compound; space group; case; method; remark; calculated energy band gap [eV]; experiment
AuCl3 (gold(III) chloride); P21/c; +4.5% shear strain between [001] and [010]; GW (G₀W₀@r2SCAN); -; 3.13; -
ordered Cd0.6Zn0.4Te; Cm; +1.6% biaxial strain in the (100) plane, other dimensions held; HSE; doubtful: the k-mesh, or the interpolation on it, may be too coarse; 1.56; Cd0.6Zn0.4Te (alloy, F-43m): band gap 1.84 eV (film, 4.5 K, exciton photoluminescence plus binding energy)